First-principles data

PET-MAD-S 1.6 (machine-learned potential) run on Zr8Pd5Pt3Sn2Ge2Si4 (No. 8) finished: mean atomic volume = 19.6 A^3/atom
MACE-MPA-0 (machine-learned potential) run on Mg3Hf2TiPd6 (No. 65) finished: mean atomic volume = 17.1 A^3/atom
r2SCAN-L run on AgTlS2 (C2/m) finished: mean atomic volume = 21.0 A^3/atom
PBEsol run on CaAg2Ge2 (No. 139) finished: mean atomic volume = 19.9 A^3/atom [measured: volume = 20.49 Å³/atom (diffraction)]
r²SCAN run on LaYbSe3 (Cmcm) (remark: doubtful: two programs disagree under PBEsol) finished: mean atomic volume = 26.8 A^3/atom [measured: volume = 26.41 Å³/atom (diffraction)]
PET-OMat-S (machine-learned potential) run on Au6GeBi2 (No. 164) (remark: doubtful: it relaxed to a cell whose proportions differ from the given one's by over 8%) finished: mean atomic volume = 21.2 A^3/atom
PBEsol run on Pb5Se3Te2 (Immm) finished: mean atomic volume = 30.4 A^3/atom
PBEsol run on Nb2Ru (No. 139) finished: mean atomic volume = 16.2 A^3/atom